Calculated properties

According to HSE12s, a neutral vacant In site (site 5 of 6) in ScIn₆GaN₈ (space group Pm) (periodic cell with 32 atoms) has a computed max. energy gap near EF of 1.106 eV, a computed E_LUMO − E_HOMO of 1.106 eV, a net spin magnetization integrated over the cell of 3 μ_B and a largest atomic spin magnetic moment of 0.772 μ_B.
At the HSE12 level, rock-salt BaO (space group Fm-3m) shows a computed max. energy gap near EF of 3.685 eV and a computed E_LUMO − E_HOMO of 3.685 eV. When it is measured, the band gap is 3.98 eV (NaCl structure, 2 K, direct, at X).
According to DFT-HSE06, YSc₂In₃N₆ (space group Pmm2) has a computed max. energy gap near EF of 2.364 eV and a computed E_LUMO − E_HOMO of 2.364 eV.
At the CAM-B3LYP level, a neutral Cr-on-Sc antisite in ScIn2CrS6 (space group R3) (40-atom cell) shows a computed max. energy gap near EF of 4.672 eV, a computed E_LUMO − E_HOMO of 4.672 eV, a net spin magnetization integrated over the cell of 15 μ_B and a largest atomic spin magnetic moment of 3.011 μ_B.
At the DFT-r2SCAN level, Si substituting for P in Ag₃PSe₄ (space group P4̄3n) (substituted fraction x = 1/4) shows a computed max. energy gap near EF of 0.379 eV and a computed E_LUMO − E_HOMO of 0.000 eV.
According to DFT-PBEsol, B substituting for C in strontium carbonate (space group Imm2) (substituted fraction x = 1/8) has a computed max. energy gap near EF of 4.394 eV and a computed E_LUMO − E_HOMO of 0.028 eV.
At the mBEEF level, TiGa₆AlAs₈ (space group P1) (widely separated impurity pair) shows a computed max. energy gap near EF of 0.303 eV and a computed E_LUMO − E_HOMO of 0.146 eV.
According to DFT-r2SCAN, AgPS4 (space group P-1) has a computed max. energy gap near EF of 0.650 eV and a computed E_LUMO − E_HOMO of 0.650 eV.
At the DFT-HSE06 level, a neutral vacant S site (site 9 of 9) in a sheet of HfSn₄S₉Se (periodic cell with 30 atoms) shows a computed max. energy gap near EF of 0.979 eV and a computed E_LUMO − E_HOMO of 0.979 eV.
At the DFT-HSE06 level, MgZn3S3Te (space group P3m1) shows a computed max. energy gap near EF of 1.329 eV and a computed E_LUMO − E_HOMO of 1.329 eV.
According to DFT-HSE06, Cu substituting for Mg (4-fold site) in dimagnesium silicate (space group Cmc2₁) (substituted fraction x = 1/20) has a computed max. energy gap near EF of 4.107 eV, a computed E_LUMO − E_HOMO of 4.107 eV, a net spin magnetization integrated over the cell of 1 μ_B and a largest atomic spin magnetic moment of 0.738 μ_B. Experiment gives undoped Mg2SiO4 (forsterite, Pnma) a band gap of 8.7 eV (300 K, normal-incidence specular reflectance).
According to DFT-HSE06, Nb substituting for Cr in cobaltous chromate (space group C2/c) (substituted fraction x = 1/6) (remark: doubtful: the cell isn't fully relaxed) has a computed max. energy gap near EF of 1.458 eV, a computed E_LUMO − E_HOMO of 0.647 eV, a net spin magnetization integrated over the cell of 19 μ_B and a largest atomic spin magnetic moment of 2.893 μ_B.
At the DFT-PBEsol level, a neutral Al vacancy (next to 4 P) in InAl3P2As2 (space group P-4m2) (32-atom cell) shows a computed max. energy gap near EF of 1.212 eV and a computed E_LUMO − E_HOMO of 0.000 eV.
At the DFT-HSE06 level, neutral antisite Al on the Y sublattice (site 2 of 2) in Y₂Sc₃AlN₆ (space group Pm) (periodic cell with 24 atoms) shows a computed max. energy gap near EF of 1.646 eV and a computed E_LUMO − E_HOMO of 1.646 eV.
At the DFT-HSE06 level, akimotoite (MgSiO3) (space group R-3) shows a computed max. energy gap near EF of 8.139 eV and a computed E_LUMO − E_HOMO of 8.139 eV. Measurements on MgSiO3 (enstatite, Pbca) find a band gap of 8.8 eV (300 K, normal-incidence specular reflectance).
According to DD-RSH-CAM, Mn substituting for Os (site 2 of 2) in osmium disilicide (space group Cmce) (substituted fraction x = 1/8) has a computed max. energy gap near EF of 0.382 eV, a computed E_LUMO − E_HOMO of 0.382 eV, a net spin magnetization integrated over the cell of 1 μ_B and a largest atomic spin magnetic moment of 3.169 μ_B. When undoped OsSi2 (Cmce) is measured, the band gap is 1.4 eV (thermal activation of high-temperature resistivity).
At the PBE0-1/3 level, Cs substituting for Fr in FrTlCl₃ (space group R3̄) (substituted fraction x = 1/6) (remark: doubtful) shows a computed max. energy gap near EF of 3.487 eV.
According to GW (G₀W₀@r2SCAN), Mg2SnSiP4 (space group I-4) has a computed max. energy gap near EF of 2.226 eV and a computed E_LUMO − E_HOMO of 2.226 eV.
According to DFT-PBEsol, α-GeTe (space group R3m) has a computed max. energy gap near EF of 0.399 eV and a computed E_LUMO − E_HOMO of 0.399 eV. When it is measured, the band gap is 0.6 eV (distorted rock salt).
At the DFT-HSE06 level, Si substituting for In (site 1 of 2) in CdIn₂SnO₆ (space group R3) (substituted fraction x = 1/6) shows a computed max. energy gap near EF of 2.081 eV and a computed E_LUMO − E_HOMO of 0.000 eV.
According to DFT-HSE06, In2Al3As3Sb2 (space group Imm2) has a computed max. energy gap near EF of 1.022 eV and a computed E_LUMO − E_HOMO of 1.022 eV.
At the DFT-HSE06 level, AgTlGeF₆ (space group F4̄3m) shows a computed max. energy gap near EF of 5.046 eV and a computed E_LUMO − E_HOMO of 5.046 eV.
At the PBEsol0 level, In₈P₅As₃ (space group P3m1) shows a computed max. energy gap near EF of 1.508 eV and a computed E_LUMO − E_HOMO of 1.508 eV.
At the SCAN level, Na substituting for Sr in strontium yttrate (space group I4₁/amd) (substituted fraction x = 1/4) shows a computed max. energy gap near EF of 4.397 eV and a computed E_LUMO − E_HOMO of 0.000 eV. Experiment gives undoped SrY2O4 (Pnma) a band gap of 6.1 eV (vacuum-ultraviolet reflectance).